Calculated properties

At the HSE06+D3 level, TlIn11Si12Se36 in P321 shows a calculated E_gap of 1.33 eV.
According to r²SCAN, Mg63Zn8SiN48 in P3 has a calculated E_gap of 0.37 eV.
According to r2SCANh, Ti4Sn14IrTaO40 in P-1 has a calculated E_gap of 1.90 eV.
At the HSE level, β′-MoO3 shows a calculated E_gap of 2.83 eV. In the lab, MoO3 (Pnma) shows a band gap of 2.9 eV (crystalline).
According to DD-r2SCANH with spin-orbit coupling, LaCdON in R-3m has a calculated E_gap of 2.04 eV.
At the HSE level, Ba6Al2O9 in I4/m shows a calculated E_gap of 4.09 eV.
At the HSE level, TlMgF3 in R-3m shows a calculated E_gap of 5.84 eV.
At the HSE level, monoclinic Cd(OH)2 shows a calculated E_gap of 3.43 eV. Experiment gives Cd(OH)2 (P-3m1) a band gap of 4.45 eV (nanostructure, 40 nm, optical absorption).
According to DD-r2SCANH, CaMgC3 in P21/m has a calculated E_gap of 1.98 eV.
At the r2SCANh level, BaThAlAs3 in Pnma shows a calculated E_gap of 1.19 eV.
At the r2SCANh level, Fe6AlMoP8Se8 in P1 shows a calculated E_gap of 0.44 eV.
At the HSE level, Tl6W2TeO18 in P21 shows a calculated E_gap of 1.84 eV.
At the HSE level, CaRhO3 in I4/m shows a calculated E_gap of 0.65 eV.
At the r²SCAN level, LuCoSi in P4/nmm shows a calculated E_gap of 0.00 eV.
According to HSE06 with spin-orbit coupling, wurtzite AlSb has a calculated E_gap of 1.41 eV. Measurements on AlSb (F-43m) find a band gap of 1.62 eV (300 K).
At the HSE level, Pb2GeO4 in P42/mbc shows a calculated E_gap of 2.94 eV.